We ran DFT (LDA) on CaCu2As2 (P-3m1) and found that its volume is 18.2 Å³/atom.

When tetragonal Cl₅Cs₂OTa (I4mm, #107) is calculated with MACE-MPA-0 (machine-learned potential), the ΔH_f is -2.02 eV/atom.

When cubic C₆Cs₂N₆RuZn (Fm3̄m, #225) is calculated with hybrid DFT (HSE06), the lattice parameter along the a axis is 10.65 Å, the calculated density is 3.238 g/cm^3 and the mean nearest-neighbor separation is 1.610 Å.

When tetragonal CuNbPd₂ (P4/mmm, #123) is calculated with PET-OMat-S (machine-learned potential) (remark: doubtful: the cell is unstable against strain in DFT), the K_0 is 150 GPa.

When orthorhombic AlScZr₄ (Cmmm, #65) is calculated with DFT (LDA), the DOS near E_F (about ±0.2 eV) is 1.296 states/eV per atom.

When tetragonal MnRu₂V (P4/mmm, #123) is calculated with DFT (r2SCAN) (remark: without LO-TO splitting), the maximum zone-center phonon frequency (no LO-TO splitting) is 283 cm⁻¹.

We ran GW (G0W0 from HSE06) on trigonal S₂Se₄SnZr₂ (P3m1, #156) (constrained to the Zr₂TiS₂Se₄ lattice) and found that its computed E_gap is 0.89 eV.

We ran optB86b-vdW on orthorhombic Al₂AsS₃Sc₂ (Imm2, #44) (remark: doubtful: it includes the strain energy of another functional's geometry) and found that its ΔH_f is -1.20 eV/atom.

When trigonal LaO₆PZr (P312, #149) is calculated with HLE17 (remark: doubtful), the average electron effective mass is 9.24 m_e.

When rhombohedral Cd₅S₂SeTe₂ (R3m, #160) is calculated with PBE0, the computed minimum direct band gap is 1.462 eV.

We ran PET-OMAD-S (machine-learned potential) on tetragonal Mg₃PbSe₄ (I4̄2m, #121) and found that its lowest zone-centre optic mode frequency (negative when imaginary) is 47.08 cm⁻¹.

We ran DFT (r2SCAN) on Hf2NbCN (R3m) and found that its DOS near E_F (about ±0.2 eV) is 0.220 states/eV per atom, its direction-averaged Drude plasma frequency is 2.797 eV, its unscreened plasma energy in the basal plane is 2.570 eV, its Drude ħω_p (c-axis component) is 3.202 eV, its direction-averaged ρλ is 29.15 10⁻¹⁶ Ω m² and its bulk resistivity × MFP, basal plane is 33.44 10⁻¹⁶ Ω m².

When MgTlO6I (P312) is calculated with vdW-DF-cx, the lowest zone-centre optic mode frequency (negative when imaginary) is 65.60 cm⁻¹.

We ran DFT (PBEsol) on hexagonal CuGeHf (P6₃mc, #186) (constrained to the HfCuSn lattice) and found that its computed E_gap is 0.00 eV.

We ran DFT (r2SCAN) on orthorhombic CoLaY (Immm, #71) (+1.6% uniaxial strain parallel to [100]) and found that its lattice parameter along the a axis is 3.677 Å, its unit-cell parameter b is 7.228 Å, its c lattice constant is 11.86 Å, its calculated density is 6.046 g/cm^3, its mean nearest-neighbor separation is 2.687 Å and its minimum distance from La to its nearest neighbors is 2.627 Å.

When monoclinic CdMgSe₂ (P2₁/m, #11) is calculated with DFT (r2SCAN), the ⟨d_NN⟩ (Cd site, 3-fold coordination) is 2.557 Å.

We ran mTASK on orthorhombic Al₂As₃Ga (C222₁, #20) (remark: doubtful) and found that its average electron effective mass is 0.33 m_e.

We ran DFT (PBEsol) on TlAsTe2 (R3m) and found that its G_Hill is 20.00 GPa, its Young's modulus E in the Hill approximation is 51.27 GPa, its elastic stiffness constant C11 is 64.41 GPa, its elastic stiffness constant C12 is 25.20 GPa, its elastic stiffness constant C13 is 27.98 GPa and its elastic stiffness constant C33 is 61.34 GPa.

When CFO3RbSr (P-6m2) is measured, the volume is 16.65 Å³/atom (293 K, diffraction). When hexagonal CFO₃RbSr (P6̄m2, #187) is calculated with PET-OMAD-S (machine-learned potential), the volume is 16.4 Å³/atom.

When tetragonal AlBi₂Ga (I4̄2d, #122) is calculated with PBEsol+D3(BJ), the computed E_gap is 0.00 eV.

When triclinic CuO₆Y₃ (P1̄, #2) is calculated with B3LYP, the computed minimum direct band gap is 2.820 eV.

We ran DFT (PBEsol) on CsTlSe (P4/nmm) and found that its volume is 37.0 Å³/atom.

We ran HISS+SOC on tetragonal AlGaGe₂Ta₈ (P422, #89) (-1.2% equibiaxial strain in (001)) and found that its DOS near E_F (about ±0.4 eV) is 0.382 states/eV per atom, its strain energy is 6.994 meV/atom and its average in-plane stress (tensile positive) is -5.637 GPa.

Measurements on BaN2 (C2/c) find a formation enthalpy of -172 kJ/mol. When monoclinic BaN₂ (C2/c, #15) is calculated with hybrid DFT (HSE06), the ΔH_f is -0.40 eV/atom.

We ran DFT (PBEsol) on tetragonal AlMn₂Si (I4mm, #107) and found that its DOS near E_F (about ±0.2 eV) is 0.573 states/eV per atom, its mean magnitude of the group velocity on the Fermi surface is 2.156 10⁵ m/s, its G_Hill is 101.9 GPa, its Young's modulus E in the Hill approximation is 257.6 GPa, its elastic stiffness constant C11 is 354.8 GPa and its elastic stiffness constant C12 is 54.05 GPa.

We ran DFT (PBEsol) on Cu7Ga (Fm-3m) and found that its volume is 11.7 Å³/atom.

We ran TASK on rhombohedral As₂B₃InSb₂ (R3m, #160) and found that its computed E_gap is 0.00 eV.

We ran DFT (LDA) on Hf2MoNi (P4/mmm) (on the lattice of Hf2MoPd) (remark: doubtful: differences from other cells or methods may come from unequal k-meshes, smearings or other settings) and found that its lowest zone-centre optic mode frequency (negative when imaginary) is 67.49 cm⁻¹.

When rhombohedral BaSrTe₂ (R3̄m, #166) (+3% uniaxial strain parallel to [112̄0]) is calculated with SG4, the volume is 39.3 Å³/atom.

When monoclinic AuInTe₄ (C2/m, #12) (-1.5% equibiaxial strain in (001)) is calculated with hybrid DFT (HSE06) (remark: without LO-TO splitting), the maximum zone-center phonon frequency (no LO-TO splitting) is 182 cm⁻¹.

We ran hybrid DFT (HSE06) on tetragonal BeLi₂SiTe₄ (I4̄, #82) (at 4 GPa) and found that its computed E_gap is 2.00 eV.

When rhombohedral N₂NaTa (R3̄m, #166) (at 5 GPa) is calculated with HSE06@PBE, the computed E_gap is 2.29 eV.